Simulation summary

Within GGA-PBEsol, Ag$_2$TlGaSSe$_3$ (P1, #1) (remark: without LO-TO splitting) is found to have a top zone-centre optical mode of 314 cm⁻¹.
Mg3ZnO4 (P3m1) was studied in HSE, where its calculated band-gap energy equals 3.85 eV.
half-Heusler YPtSb (-1.5% uniaxial strain along [111]) was studied in PET-OMAD-S (machine-learned potential), where its elastic strain energy equals 2.286 meV/atom and its uniaxial stress (tension positive) equals -2.125 GPa.
Within HSE, InPO$_4$ (Cmmm, #65) (+3.6% shear strain between [010] and [100]) is found to have a calculated band-gap energy of 3.16 eV. Experimentally, unstrained InPO4 (Cmcm) has a band gap of 3.8 eV.
Within HSE, Al$_3$B$_2$P$_3$As$_2$ (R3m, #160) (-1.5% biaxial strain in the (0001) plane) is found to have a calculated band-gap energy of 0.79 eV.
Within rVV10, Ge$_3$La$_2$S$_6$ (R3m, #160) is found to have a stiffness matrix element C33 of 39.78 GPa, a stiffness matrix element C44 of 14.65 GPa and a ν$_H$ of 0.286.
Within rMS-RPBEl, NbRuGe (P$\bar{6}$m2, #187) is found to have a mean density of states in a window of roughly ±0.2 eV centred on E$_F$ of 0.476 states/eV per atom and a ⟨v$_F$⟩ of 5.918 10⁵ m/s.
Within PET-OMat-S (machine-learned potential), SrPbSO6 (P312) is found to have a lowest optical phonon frequency at Γ (imaginary shown as negative) of 84.18 cm⁻¹.
Within rSCAN, LaAlTa$_2$O$_8$ (Cmmm, #65) (remark: doubtful: it includes the strain energy of another functional's geometry) is found to have a formation energy from the elements of -3.17 eV/atom.
Zn$_2$InGa$_3$O$_8$ (R$\bar{3}$m, #166) was studied in r²SCAN (remark: without LO-TO splitting), where its top zone-centre optical mode equals 675 cm⁻¹.
Within GFN1-xTB (tight binding), InGaN$_2$ (P3m1, #156) is found to have a mean atomic volume of 15.0 Å3/atom.
MgLaNS (R3m, #160) was studied in HSE, where its calculated lowest direct band-gap energy E$_{dir}$ equals 3.595 eV.
Ga$_5$N$_3$As$_2$ (R3m, #160) (-1% biaxial strain in the (10-10) plane) was studied in PBEsol0, where its elastic strain energy equals 2.402 meV/atom and its mean in-plane stress (negative in compression) equals -2.456 GPa.
Within r²SCAN+rVV10, V$_2$Se (P4/nmm, #129) (on the lattice of V2Te) is found to have a mean density of states in a window of roughly ±0.2 eV centred on E$_F$ of 0.839 states/eV per atom.
LaPdZnSi$_2$ (I$\bar{4}$m2, #119) (on the lattice of LaPdZnGe2) was studied in WC, where its mean density of states in a window of roughly ±0.2 eV centred on E$_F$ equals 0.253 states/eV per atom.
LiO (P-62m) (at 3 GPa) was studied in PET-OMat-S (machine-learned potential), where its isotropic average of the lattice thermal conductivity tensor at 300 K equals 5.962 W m⁻¹ K⁻¹, its in-plane (⊥ c) lattice thermal conductivity at 300 K equals 4.920 W m⁻¹ K⁻¹, its c-axis lattice thermal conductivity at 300 K equals 8.047 W m⁻¹ K⁻¹ and its isotropic average of the lattice thermal conductivity tensor at 300 K in the absence of isotopic disorder equals 5.982 W m⁻¹ K⁻¹.
Within MS0, GaIn$_2$BP$_4$ (Amm2, #38) is found to have a formation energy from the elements of -0.10 eV/atom.
CaIrO3-type MgGeO$_3$ was studied in GGA-PBEsol, where its mean atomic volume equals 9.2 Å3/atom. In the lab, MgGeO3 (C2/c) shows a volume of 10.88 Å³/atom (293 K, diffraction).
TiRh2Zn (P4/mmm) was studied in GGA-PBEsol, where its formation energy from the elements equals -0.74 eV/atom.
TlGeSbI6 (P312) was studied in r²SCAN, where its formation energy from the elements equals -0.58 eV/atom.
Y4AsS3 (I4/mmm) was studied in HSE12s, where its mean density of states in a window of roughly ±0.2 eV centred on E$_F$ equals 0.345 states/eV per atom.
Within MVS, CaCd$_5$As$_4$ (P$\bar{3}$m1, #164) is found to have a calculated lowest direct band-gap energy E$_{dir}$ of 1.021 eV.
L12 PtPd3 (Pm-3m) (-3% biaxial strain in the (001) plane, other dimensions held) was studied in PET-OMat-S (machine-learned potential), where its lowest optical phonon frequency at Γ (imaginary shown as negative) equals 142.0 cm⁻¹.
Within SevenNet-l3i5 (machine-learned potential), Cu$_2$HgSiSeS$_2$Te (Cm, #8) (-1% uniaxial strain along [100]) (remark: without LO-TO splitting) is found to have a top zone-centre optical mode of 448 cm⁻¹.